DFT results

1. MgGeO<sub>3</sub> (R32): GGA-PBE (remark: without LO-TO splitting) highest zone-center phonon 684 cm-1 [lab value: MgGeO3 (R-3): highest zone-centre phonon 719 cm⁻¹ (powder, 293 K, Raman spectroscopy)]
2. intermetallic Mn<sub>2</sub>Fe<sub>3</sub>CoNi<sub>4</sub> (P4mm): MACE-MPA-0 (machine-learned potential) (remark: without LO-TO splitting) highest zone-center phonon 253 cm-1
3. In<sub>2</sub>BP<sub>3</sub> (P3m1): MACE-MPA-0 (machine-learned potential) (remark: without LO-TO splitting) highest zone-center phonon 598 cm-1
4. lead mercury selenide Pb<sub>3</sub>HgSe<sub>4</sub> (R-3m): GGA-PBE (remark: without LO-TO splitting) highest zone-center phonon 142 cm-1
5. cesium cadmium fluoride (#221), in the unit cell of CsPbF3: LDA (remark: doubtful; without LO-TO splitting) highest zone-center phonon 199 cm-1
6. sodium ytterbium selenide NaYbSe<sub>2</sub> (R-3m), uniaxial strain ∥ [1-100]: -1%: GGA-PBE (remark: without LO-TO splitting) highest zone-center phonon 184 cm-1 [lab value: unstrained NaYbSe2 (R-3m): highest zone-centre phonon 172.8 cm⁻¹ (single crystal, 3.3 K, Raman)]
7. Sc3AlN4 (Cmmm), +1.6% biaxial strain in the (001) plane, other dimensions held: PET-OMAD-S (machine-learned potential) (remark: without LO-TO splitting) highest zone-center phonon 676 cm-1
8. CsCl-type CsBr (Pm-3m): PET-OMat-S (machine-learned potential) (remark: without LO-TO splitting) highest zone-center phonon 54 cm-1 [lab value: highest zone-centre phonon 76.39 cm⁻¹ (measured phonon dispersion)]